DFT results

ordered Hg0.75Zn0.25Se0.25Te0.75 (Pmm2), (001) plane strained biaxially by +2.4%, remaining dimensions unchanged by DFT-PBEsol (remark: without LO-TO splitting) → ω_max(Γ) 165 1/cm
B2 iron monoaluminide by DFT-r2SCAN (remark: without LO-TO splitting) → ω_max(Γ) 365 1/cm
hexagonal-diamond germanium (P63/mmc), -1% axial strain in the [1-100] direction by GFN1-xTB (tight binding) (remark: without LO-TO splitting) → ω_max(Γ) 236 1/cm [observed: unstrained Ge (4-layer polytype, P63/mmc): highest zone-centre phonon = 299 cm⁻¹ (powder, Raman)]
Hf3Zn2In (P4/mmm) by DFT-PBEsol (remark: without LO-TO splitting) → ω_max(Γ) 189 1/cm
Ba-In compound Ba5In (P4/mmm), -2.4% (100) biaxial strain by HSE12 (remark: without LO-TO splitting) → ω_max(Γ) 84 1/cm
TaHfInC (tantalum hafnium indium carbide) (P-6m2) by DFT-PBEsol (remark: without LO-TO splitting) → ω_max(Γ) 643 1/cm
ordered KTe0.5Se1.5 (Cc), fixed K2TeS3 cell by DFT-r2SCAN (remark: without LO-TO splitting) → ω_max(Γ) 235 1/cm
Cd3BeS2Se2 (R3m) by DFT-PBEsol (remark: without LO-TO splitting) → ω_max(Γ) 587 1/cm